Simulation summary

[DFT-PBEsol] Ru8Mo in No. 139: incompressibility = 333 GPa
[MACE-MPA-0 (machine-learned potential)] theta-Al2O3: volume = 9.7 Å3/atom [expt.: volume 9.37 Å³/atom (diffraction)]
[DFT-PBEsol] Al3Pd4La in No. 166: volume = 17.3 Å3/atom
[EV93] Zn2HgCdS4 in No. 121: theoretical energy gap = 1.61 eV
[hybrid DFT (HSE06)] BeLi2SiTe4 in No. 1 (remark: doubtful: it includes the strain energy of another functional's geometry): formation energy per atom = -0.50 eV atom⁻¹
[RPA@PBEsol] FeCr2 in No. 164 (remark: doubtful: it includes the strain energy of another functional's geometry): E − E(Fmmm) = 70.69 meV/atom
[hybrid DFT (HSE06)] ZnNiSm2O6 in No. 12 (remark: doubtful): theoretical energy gap = 2.26 eV
[PET-MAD-S 1.6+D3(BJ) (machine-learned potential)] ordered HfSe1.25S0.75 in No. 6: arithmetic mean of the Voigt and Reuss shear moduli = 20.41 GPa, polycrystalline Young's modulus (Hill) = 50.89 GPa, Poisson's ratio (Hill) = 0.247
[DFT-PBEsol] Al2Mn3PdZr2 in No. 156, spins ferromagnetic: volume = 16.0 Å3/atom
[PET-OMat-S (machine-learned potential)] Na2PbI4 in Imma: incompressibility = 15 GPa
[DFT-PBEsol] Co2Lu2Y2Mg3 in No. 6: average DOS within approximately ±0.4 eV of the Fermi level = 0.897 states/eV per atom, E − E(P2/m ordering) = -5.611 meV/atom
[M06-SX] β-SnSe, +3% biaxial strain in the (001) plane, other dimensions held: theoretical energy gap = 0.96 eV [expt.: unstrained SnSe (Pnma): band gap 0.9 eV (indirect)]
[HSE06+D3] SbSeBr in No. 156: theoretical energy gap = 1.43 eV [expt.: SbSeBr (Pnma): band gap 1.92 eV (single crystal, photoconductivity spectrum)]
[DFT-PBEsol] Cu2Pd5Mg in No. 139: minimum optical phonon frequency ω_min at the Γ point (imaginary modes negative) = 101.9 1/cm
[RPA@r2SCAN] Pt2Hf in No. 139: formation energy per atom = -1.07 eV atom⁻¹
[DFT-PBEsol] GaCo2Zr Heusler alloy, +1% biaxial strain in the (001) plane: orbital magnetic moment of the most magnetic element = 0.021 μB, energy relative to the unstrained structure = 2.010 meV/atom, mean in-plane normal stress in the tension-positive convention = 2.504 GPa
[DFT (r2SCAN)] ordered Ta1.5Nb1.5W in No. 44: average DOS within approximately ±0.2 eV of the Fermi level = 1.038 states/eV per atom
[DFT (LDA)] Al4Fe5V in No. 123: formation energy per atom = -0.46 eV atom⁻¹
[DD-RSH-CAM] coesite (SiO2), -1.6% uniaxial strain along [001] (remark: doubtful: a label or description may not fit the structure that was computed): theoretical energy gap = 10.45 eV [expt.: unstrained SiO2 (phase not stated): band gap 9.0 eV (300 K)]
[hybrid DFT (HSE06)] W7V in No. 123: theoretical energy gap = 0.00 eV
[DFT (r2SCAN)] V3FeCo4 in I4/mmm (remark: doubtful): net magnetic moment μ = 0.00 μB/atom
[r2SCAN+D3(BJ)] C10H12N2 in No. 14, at 0.5 GPa: harmonic average of the effective mass of holes over crystal directions = 1.889 m_0
[DFT-PBEsol] GaAl2YN4 in No. 65, on the lattice of ScAl2GaN4 (remark: doubtful): harmonic average of the effective mass of holes over crystal directions = 0.575 m_0
[DFT-PBEsol] CrV3N4 in No. 166 (remark: doubtful): average DOS within approximately ±0.2 eV of the Fermi level = 0.759 states/eV per atom, maximum atom-resolved spin moment = 2.058 μB